Computed values

Li$_2$HgCl$_4$ (space group I-4)
functional: HSEsol
calculated least direct gap: 4.41 eV
density: 3.44 g/cm³
energy above competing phases: 33 meV/atom

α-Si$_3$N$_4$
functional: r2SCAN
calculated least direct gap: 5.40 eV
experiment: optical gap = 5.6 eV (powder, diffuse reflectance edge)

KAuF$_4$ (space group Cc)
functional: HSE06
calculated least direct gap: 4.87 eV

BaGeF$_6$ (space group R-3)
functional: HSE06
calculated least direct gap: 8.85 eV
density: 3.71 g/cm³
energy above competing phases: 26 meV/atom
experiment: BaGeF6 (R-3m): density = 4.56 g/cm³

SrCuP (space group P6$_3$/mmc)
functional: HSE06
calculated least direct gap: 1.24 eV
density: 4.82 g/cm³
energy above competing phases: -155 meV/atom

EuBrCl (space group Pnma)
functional: r2SCAN
calculated least direct gap: 1.30 eV

Lu$_7$Ag$_6$F$_{27}$ (space group P-6)
functional: HSE06
calculated least direct gap: 4.59 eV
density: 7.75 g/cm³
energy above competing phases: 20 meV/atom

Mo3SeCl7 (space group P3m1)
functional: rev-vdW-DF2
calculated least direct gap: 0.64 eV

MgAgAs (space group F-43m)
functional: HSE06
calculated least direct gap: 0.14 eV
density: 5.50 g/cm³
energy above competing phases: 12 meV/atom

KLaTiO$_4$ (space group P2$_1$/m)
functional: HSE06
calculated least direct gap: 5.37 eV
experiment: KLaTiO4 (P4/nmm): band gap = 4.09 eV (powder)

ZnTaO3F (space group Amm2)
functional: HSE06
calculated least direct gap: 4.66 eV

BHF$_2$ (space group P4$_1$2$_1$2)
functional: HSE06
calculated least direct gap: 9.29 eV

CsAlTi2O6 (space group P-1)
functional: r²SCAN+rVV10
calculated least direct gap: 3.56 eV

BN (space group F-43m)
functional: r²SCANh
calculated least direct gap: 10.50 eV
density: 3.53 g/cm³
experiment: density = 3.45 g/cm³ (zincblende, 298 K); BN (hexagonal (h-BN), P63/mmc): smallest direct gap = 6.45 eV (film, doped, 300 K, photocurrent excitation spectroscopy)

RbBaCuC$_4$ (space group R3m)
functional: HSE06
calculated least direct gap: 4.28 eV
density: 3.07 g/cm³
energy above competing phases: 368 meV/atom

Li$_3$CaF$_5$ (space group Cmcm)
functional: HSE06
calculated least direct gap: 9.44 eV

CrF$_4$ (space group P2$_1$/c)
functional: r²SCAN+U
calculated least direct gap: 0.99 eV

SrAl2C2 (space group P-3m1)
functional: HSE06
calculated least direct gap: 2.15 eV
density: 3.92 g/cm³
energy above competing phases: 31 meV/atom

TlAgF$_6$ (space group P4/mnc)
functional: HSE06
calculated least direct gap: 3.32 eV

NaVWO$_6$ (space group P-1)
functional: HSE06
calculated least direct gap: 4.54 eV

Mn$_5$As$_2$Se$_2$ (space group Pccm)
functional: r2SCAN
calculated least direct gap: 1.28 eV

Mg$_3$As$_2$Cl$_{12}$ (space group P3)
functional: HSE06
calculated least direct gap: 5.05 eV

Li$_2$MgBr$_4$ (space group Cmmm)
functional: HSE06
calculated least direct gap: 5.80 eV

Na$_4$CaMo$_2$S$_6$ (space group C2/m)
functional: r2SCAN
calculated least direct gap: 1.09 eV

Tl2SiF6 (space group Fm-3m)
functional: HSE06
calculated least direct gap: 6.05 eV

TlInS$_2$ (space group I4/mcm)
functional: HSEsol
calculated least direct gap: 1.25 eV
density: 6.39 g/cm³
energy above competing phases: 21 meV/atom
experiment: TlInS2 (monoclinic layered, C2/c): smallest direct gap = 2.28 eV (300 K, optical measurements)

Mn$_2$VO$_4$ (space group I4$_1$/amd)
functional: r²SCAN+U
calculated least direct gap: 0.89 eV

Cs2HNbO3 (space group Cm)
functional: HSE06
calculated least direct gap: 4.35 eV

BaMn$_2$(PO$_4$)$_2$ (space group P1)
functional: r2SCAN
calculated least direct gap: 2.98 eV

Tl$_2$FeSe$_2$ (space group C2/m)
functional: r²SCAN+rVV10
calculated least direct gap: 0.63 eV

Bi$_3$O$_4$Br$_2$ (space group Cmmm), without spin polarization
functional: r²SCAN+rVV10
calculated least direct gap: 0.58 eV

RuSbS (space group P2$_1$/c)
functional: HSE06
calculated least direct gap: 1.72 eV